Computed values

According to PW91, MnLiKS2 (I-4m2) (remark: not the ground state) has a highest spin moment of any atom of 4.275 μB.

According to PBE, Ni21B6Ge2 (Fm-3m) has a highest spin moment of any atom of 0.110 μB.

According to PBE+U, MnBaSb2 (I4/mmm) (external pressure of 0.5 GPa) has a highest spin moment of any atom of 4.358 μB. In the lab, MnBaSb2 (I4/mmm) shows an ordered moment of 3.95 μB (for Mn, at 4 K, by neutron diffraction, on a single crystal).

According to revTPSS, cubic spinel Cr2CuO4 has a highest spin moment of any atom of 2.627 μB. In the lab, Cr2CuO4 (Fddd) shows an ordered moment of 2.61 μB (for Cr, 2 K, neutron powder diffraction).

At the LDA+U level, kutnohorite MnCaC2O6 shows a highest spin moment of any atom of 4.556 μB.

At the HSE06 level, CuNd2O4 (I4/mmm) ((001) biaxial strain, ε = -0.75%) shows a highest spin moment of any atom of 2.798 μB. In experiments on CuNd2O4 (I4/mmm), the ordered moment is 1.3 μB (for Nd, roughly, at 0.4 K, by neutron scattering, on a single crystal).

According to PBE, MnCdSe2 (I-42d) has a highest spin moment of any atom of 4.062 μB.

According to vdW-DF2, rhombohedral CrBr3 has a highest spin moment of any atom of 2.890 μB. Experimentally, CrBr3 (R-3) has an ordered moment of 2.74 μB (rhombohedral layered, for Cr, 6 K, neutron powder diffraction).

According to r²SCAN, MnCo2Fe2O8 (C2221) has a highest spin moment of any atom of 4.120 μB.

At the r²SCAN level, MnGaSr2O5F (Pmmm) (remark: not the ground state) shows a highest spin moment of any atom of 2.443 μB.

At the PBEsol level, LiNbO3-type MnTiO3 (remark: not the ground state) shows a highest spin moment of any atom of 3.915 μB. When it is measured, the ordered moment is 3.9 μB (for Mn, 2 K, neutron diffraction).

At the PBE level, V2MnO6 (C2/m) (external pressure of 12 GPa) shows a highest spin moment of any atom of 4.042 μB.

According to r²SCAN, NiIrDy2 (Fm-3m) (+1% uniaxial deformation along [001]) has a highest spin moment of any atom of 4.695 μB.

At the r²SCAN level, NaFe2O3 (P-3m1) (remark: not the ground state) shows a highest spin moment of any atom of 3.923 μB.

At the PBE level, Pt3Co3Ti2 (P63/mmc) shows a highest spin moment of any atom of 1.230 μB.

At the PBEsol level, full-Heusler Co2MoSi (remark: doubtful) shows a highest spin moment of any atom of 0.973 μB.

According to r²SCAN, VLiCs2O4 (Cmc21) has a highest spin moment of any atom of 0.000 μB.

At the AM05 level, MnCdS2 (Cm) shows a highest spin moment of any atom of 4.197 μB.

At the LDA level, a sheet of CrGeTe3 (+1.2% biaxial strain in its plane) shows a highest spin moment of any atom of 3.255 μB.

At the PBEsol level, Gd2SiMoO8 (I-4) ((001) biaxial strain, ε = -0.75%) shows a highest spin moment of any atom of 6.786 μB, an elastic strain energy of 1.440 meV/atom and a mean in-plane stress σ∥ (positive = tensile) of -2.333 GPa.

According to PBE, Hf2FeKO6 (Amm2) has a highest spin moment of any atom of 3.848 μB.

At the r²SCAN level, Ta4Mn2K2O13 (C2/m) shows a highest spin moment of any atom of 4.520 μB.

According to rev-vdW-DF2, CdCl2-type NiI2 (R-3m) (remark: not the ground state) has a highest spin moment of any atom of 1.198 μB. Experimentally, it has an ordered moment of 1.6 μB (for Ni, at 4.2 K).

According to PBEsol+D3, H12CuGeN2O6 (P-1) (lattice parameters set to H12CuSnN2O6 values) has a highest spin moment of any atom of 0.592 μB.

At the r²SCAN level, CrMn4SbO8 (C2) shows a highest spin moment of any atom of 4.500 μB.

According to r²SCAN, VNiKO4 (R-3) has a highest spin moment of any atom of 1.640 μB.

According to PBE+U, LiMn2N2F2 (Cm) (+1% biaxial strain in the (001) plane, other dimensions held) (remark: not the ground state) has a highest spin moment of any atom of 4.099 μB.

According to PBEsol, SnCoCu2S4 (Fmm2) (+3% uniaxial deformation along [001]) has a highest spin moment of any atom of 1.838 μB, an elastic strain energy of 2.479 meV/atom and a stress along the uniaxial loading direction (positive for tension) of 1.560 GPa.

According to PBE+U, Zn4Pd13Gd6 (Im-3m) has a highest spin moment of any atom of 6.920 μB.

At the WC level, cubic perovskite KNiF3 (Pm-3m) shows a highest spin moment of any atom of 1.576 μB. When it is measured, the ordered moment is 2.2 μB (perovskite, for Ni).

According to PBE, ordered MnS0.5Te0.5 (Pm) (+0.75% uniaxial deformation along [100]) has a highest spin moment of any atom of 3.764 μB, an elastic strain energy of 0.193 meV/atom and a stress along the uniaxial loading direction (positive for tension) of 0.321 GPa.

According to PBE, HfCo2SiGe (Pbcm) has a highest spin moment of any atom of 0.000 μB.